Calculated properties

Within PBEsol, Ti_Sc in ScBiO₃ (scandium bismuth oxide) (space group R3c, rhombohedral) (substituted fraction x = 1/6) is found to have an a-axis length of 5.711 angstrom, a c-axis length of 14.10 angstrom, an average nearest-neighbor distance at the 6-coordinate dopant site of 2.024 angstrom and a relative change in volume per atom of -1.771 %.
Experiment gives Ni (Fm-3m) a saturation moment per atom of 0.62 μB (experimental value quoted from the CRC Handbook). hcp Ni (space group P63/mmc) was studied in LDA, where its net magnetic moment μ equals 0.61 μB/atom.